rhombohedral Ge2 Hf2 Ni1 Pt1 [R3m], (11-20)-oriented surface, 8.4 Å film / GGA-PBEsol / average distance from each atom to its closest neighbor 2.474 Å / film thickness measured between the outermost atomic centers 6.420 Å / shortest nearest-neighbor distance 2.394 Å
cubic Au1 Cu1 In1 Lu1 [F-43m] / GGA-PBEsol / calculated VBM–CBM gap 0.0 eV
B2 ScRu, (110)-oriented surface, 6.7 Å film / GGA-PBEsol / average distance from each atom to its closest neighbor 2.700 Å / film thickness measured between the outermost atomic centers 4.452 Å / shortest nearest-neighbor distance 2.668 Å
alpha-gallium nitride, (10-10)-oriented surface, 8.3 Å film / GGA-PBEsol / electron affinity 4.1 eV [experiment: electron affinity 4.06 eV ((10-10) face, scanning tunnelling spectroscopy in vacuum)]
orthorhombic Co1 Fe1 Pd2 [Pmmm], (110)-oriented surface, 8.8 Å film / GGA-PBE / net spin moment 1.4 μ_B/atom
C15 Laves phase TaV2 / GGA-PBE (remark: doubtful) / electronic density of states near the Fermi level (within about 0.4 eV) 1.034 states/eV per atom
cubic titanium carbide, (001)-oriented surface, 12.9 Å film / GGA-PBE / electronic density of states near the Fermi level (within about 0.2 eV) 0.131 states/eV per atom
TiVMnFe [P4mm], (110) surface, 4.1 Å film / AM05 (remark: doubtful) / electronic density of states near the Fermi level (within about 0.2 eV) 1.313 states/eV per atom
E-phase TiNiSi, (100)-oriented surface, 12.3 Å film / DFT-LDA / E_vac − EF 4.9 eV
GdSb (gadolinium antimonide), thin (001)-oriented layer, about 9 Å thick, with Y for the outermost Gd / DFT-LDA / average distance from each atom to its closest neighbor 3.006 Å / distance between the outermost atomic planes 6.258 Å / shortest interatomic distance between a substituted site and the remainder of the film 2.948 Å
orthorhombic Ge3 Pt4 Si1 Ti4 [Amm2], neutral Va_Ge (site 2 of 2), 24-atom cell, from the pure elements / GGA-PBE (remark: doubtful: it includes the strain energy of another functional's geometry) / ΔEf 3.5 eV
MgRuSn4 [I4/mcm], Cd substituting for Mg, 1 in 4 / BLYP (remark: doubtful: it includes the strain energy of another functional's geometry) / substitution energy 0.8 eV